{"compound": "ZrSnSSe3", "space_group": "Cm", "system": "+1.6% biaxial strain in the (100) plane", "method": "r2SCAN+D3(BJ)", "lattice constant a [Å]": 13.81, "lattice constant b [Å]": 3.822, "lattice constant c [Å]": 6.699, "density [g/cm³]": 5.109, "mean distance to the nearest neighbour [Å]": 2.629, "shortest distance from Sn to its first shell of neighbours [Å]": 2.636}
{"compound": "hafnium trisulfide (HfS3)", "space_group": "Cmcm", "method": "r2SCAN+D3(BJ)", "lattice constant a [Å]": 5.085, "lattice constant b [Å]": 18.13, "lattice constant c [Å]": 3.585, "density [g/cm³]": 5.522, "mean distance to the nearest neighbour [Å]": 2.323, "expt.": "HfS3 (P21/m): density = 5.7 g/cm³"}
{"compound": "Hg2Y3", "space_group": "P4/mmm", "system": "at 6 GPa", "method": "r2SCAN meta-GGA", "lattice constant a [Å]": 3.583, "lattice constant c [Å]": 19.49, "density [g/cm³]": 8.862, "mean distance to the nearest neighbour [Å]": 3.158, "mean distance from the Hg site to its 8 nearest neighbours [Å]": 3.131}
{"compound": "delta-dinickel silicide", "system": "-0.75% biaxial strain in the (100) plane", "method": "r2SCAN meta-GGA", "lattice constant a [Å]": 4.995, "lattice constant b [Å]": 3.667, "lattice constant c [Å]": 6.953, "density [g/cm³]": 7.588, "mean distance to the nearest neighbour [Å]": 2.286, "shortest distance from Si to its first shell of neighbours [Å]": 2.271, "expt.": "Ni2Si (Pnma): a = 5.009 Å (powder, X-ray diffraction, on the paper's own axes); unstrained Ni2Si (Pnma): density = 7.44 g/cm³"}